First-principles data

gallium selenide (GaSe) in Iba2, (010) face | r2SCAN+rVV10 | ionization energy 5.49 eV; vs experiment: GaSe (P-6m2): ionisation energy 5.4 eV (ultraviolet photoemission in ultrahigh vacuum)
calcium carbide (CaC<sub>2</sub>) in C2/m, (010) face | DFT-r2SCAN | ionization energy 3.25 eV
Pt<sub>2</sub>MoO<sub>7</sub>(010) in P2<sub>1</sub>/c | DFT-r2SCAN | ionization energy 7.30 eV
ScBN<sub>2</sub>(110) in I-42d | DFT-r2SCAN | ionization energy 3.68 eV
cristobalite-type boron arsenate(100) | r2SCAN+rVV10 | ionization energy 9.04 eV
cubic zirconium dioxide(111) in Fm-3m | DFT-r2SCAN | ionization energy 7.17 eV
Sc<sub>2</sub>Ti<sub>2</sub>O<sub>7</sub>(111) in C2/m | DFT-r2SCAN | ionization energy 6.93 eV
CdZnGe<sub>2</sub>As<sub>4</sub>(102) in I-42m | r2SCAN+rVV10 | ionization energy 5.05 eV
calcium magnesium nitride (CaMg<sub>2</sub>N<sub>2</sub>) in P-3m1, (0001) face | DFT-r2SCAN | ionization energy 3.23 eV
LiGaSiSe4 in Pc, (010) surface | DFT-r2SCAN | ionization energy 6.19 eV
HTB-iron(III) fluoride(110) | r2SCAN+U | ionization energy 10.17 eV
Mg3Sb2 in P-3m1, (0001) surface | DFT-r2SCAN | ionization energy 4.08 eV; vs experiment: Mg3Sb2 (P-3m1): ionisation energy 3.8 eV (photoemission threshold)
zavaritskite (BiOF) in P4/nmm, (001) surface | DFT-r2SCAN | ionization energy 6.54 eV
NaAgF<sub>4</sub>(100) in I4/mcm | DFT-r2SCAN | ionization energy 9.05 eV
BeAs<sub>2</sub>O<sub>6</sub>(20-1) in C2 | r2SCAN+rVV10 | ionization energy 9.24 eV
ZnMnO<sub>2</sub>(11-20) in P3m1 | r2SCAN+U | ionization energy 5.00 eV